DFT results

HfNb2P in Cmcm, orthorhombic, at 15 GPa by BEEF-vdW -> average volume per atom 16.2 Å³ per atom
chalcopyrite AgAlS2 in I-42d, at 2 GPa by OFR2 -> average volume per atom 20.3 Å³ per atom; vs measured: AgAlS2 (I-42d) at ambient pressure: volume = 20.80 Å³/atom (diffraction)
A15 Nb3Ir, +1.2% biaxial strain in the (111) plane by MACE-MPA-0 (machine-learned potential) -> average volume per atom 17.6 Å³ per atom; vs measured: unstrained Nb3Ir (Pm-3n): volume = 16.89 Å³/atom (diffraction)
Ruddlesden–Popper Ba3Zr2O7 by PBEsol -> average volume per atom 15.8 Å³ per atom
Ba3SiCl2 in Immm, orthorhombic by r2SCAN -> average volume per atom 36.4 Å³ per atom
CrSO6 in P4/mmm, tetragonal by PBEsol (remark: doubtful) -> average volume per atom 10.5 Å³ per atom
TaZrSe2 in P63/mmc, hexagonal by r2SCAN+SOC -> average volume per atom 21.8 Å³ per atom
Rb2ScSbSe4 in P2/m, monoclinic by SevenNet-0 (machine-learned potential) -> average volume per atom 30.3 Å³ per atom
rock-salt HgSe in Fm-3m, cubic by PBEsol -> average volume per atom 22.8 Å³ per atom; vs measured: HgSe (F-43m): volume = 28.07 Å³/atom (diffraction)
TiRe3S4Se4 in P3m1 by rVV10 -> average volume per atom 20.1 Å³ per atom
MgVF6 in C2/m, +2% biaxial strain in the (100) plane by HSE06 -> average volume per atom 14.6 Å³ per atom
C16H4Cl4N4 in P-1, +0.5% biaxial strain in the (001) plane by rVV10 -> average volume per atom 12.4 Å³ per atom; vs measured: unstrained C16H4Cl4N4 (P-1): volume = 12.89 Å³/atom (296 K, diffraction)